HSE06+D3(BJ) gives SnZrNb2S8 (space group P3m1) a density of electronic states g(E) within roughly 0.4 eV on either side of the Fermi level of 0.289 states/eV per atom.
DFT-LDA gives a C_Si⁰ center (site 2 of 2) in MoSi7C8 (space group I-4m2) (32 atoms per supercell) a density of electronic states g(E) within roughly 0.4 eV on either side of the Fermi level of 0.269 states/eV per atom, a net magnetic moment of the simulation cell (spin only) of 0.001 μ_B and a maximum local spin moment of 0.006 μ_B.
DFT-LDA gives Ag substituting for Mg in half-Heusler MgCuSb (space group F-43m) (25% Ag) a density of electronic states g(E) within roughly 0.4 eV on either side of the Fermi level of 0.233 states/eV per atom.
GGA-PBEsol gives V5Si3 (space group P63/mcm) a density of electronic states g(E) within roughly 0.4 eV on either side of the Fermi level of 0.937 states/eV per atom, a maximum local spin moment of 0.000 μ_B and a degree of spin polarisation around EF of 0.91 %.
GGA-PBEsol gives a Hf_Ta⁰ center in Hf5Ta2C7 (space group P-1) (28 atoms per supercell) (remark: doubtful: it relaxed to a cell whose proportions differ from the given one's by over 8%) a density of electronic states g(E) within roughly 0.4 eV on either side of the Fermi level of 0.190 states/eV per atom.
HSE gives a V_Ir⁰ center (next to 4 Ir and 8 Rh) in Ir3Rh2 (space group I4/mmm) (25 atoms per supercell) a density of electronic states g(E) within roughly 0.4 eV on either side of the Fermi level of 0.770 states/eV per atom.
HISS gives Pd6Se7Cl (space group Pm) (two solute atoms far from each other) a density of electronic states g(E) within roughly 0.4 eV on either side of the Fermi level of 0.375 states/eV per atom.
HSE gives CaLa2Ag6 (space group P6/mmm) a density of electronic states g(E) within roughly 0.4 eV on either side of the Fermi level of 0.573 states/eV per atom.
r²SCAN gives a Mg_Zn center in Co3ZnC (space group R-3m) (1 out of 7) (remark: doubtful: the cells may be in different spin or electronic states, so their differences needn't come from the stated change) a density of electronic states g(E) within roughly 0.4 eV on either side of the Fermi level of 0.662 states/eV per atom, a degree of spin polarisation around EF of -44.39 %, a net magnetic moment of the simulation cell (spin only) of 25.55 μ_B and a maximum local spin moment of 1.484 μ_B.
mBEEF gives tetragonal Fe2B (space group I4/mcm) a density of electronic states g(E) within roughly 0.4 eV on either side of the Fermi level of 0.483 states/eV per atom, a degree of spin polarisation around EF of -42.29 % and a maximum local spin moment of 2.403 μ_B. Experimentally, Fe2B (I4/mcm) has an ordered moment of 1.9 μB (tetragonal CuAl2-type, for Fe).
r2SCAN+SOC predicts that a Mg_Rh⁰ center (site 2 of 4) in Mg3LaRh8 (space group Cm) (36 atoms per supercell) has a density of electronic states g(E) within roughly 0.4 eV on either side of the Fermi level of 0.779 states/eV per atom.
GGA-PBEsol gives La3Co3Ni3As5P (space group P2) (two solute atoms far from each other) a density of electronic states g(E) within roughly 0.4 eV on either side of the Fermi level of 0.611 states/eV per atom.
HSE predicts that a V_Sr⁰ center (site 2 of 3) in Sr9CaSi6 (space group C2/m) (32 atoms per supercell) has a density of electronic states g(E) within roughly 0.4 eV on either side of the Fermi level of 0.456 states/eV per atom.
HSE gives a Ca_Ir⁰ center in CaIrCoSi2 (space group I-4m2) (25 atoms per supercell) a density of electronic states g(E) within roughly 0.4 eV on either side of the Fermi level of 0.313 states/eV per atom.
GGA-PBEsol predicts that CoNiCu3 (space group Imm2) has a density of electronic states g(E) within roughly 0.4 eV on either side of the Fermi level of 0.774 states/eV per atom, a degree of spin polarisation around EF of -53.98 %, a maximum local spin moment of 1.597 μ_B and a mixing energy relative to Co2Cu3 and Ni2Cu3 in the Immm structure of 5.951 meV per atom.
r2SCAN+rVV10 predicts that a Fe_Ru center in Sc2RuAgC (space group P4/mmm) (1 out of 6) has a density of electronic states g(E) within roughly 0.4 eV on either side of the Fermi level of 0.492 states/eV per atom, a degree of spin polarisation around EF of -7.00 %, a net magnetic moment of the simulation cell (spin only) of 1.96 μ_B and a maximum local spin moment of 2.217 μ_B.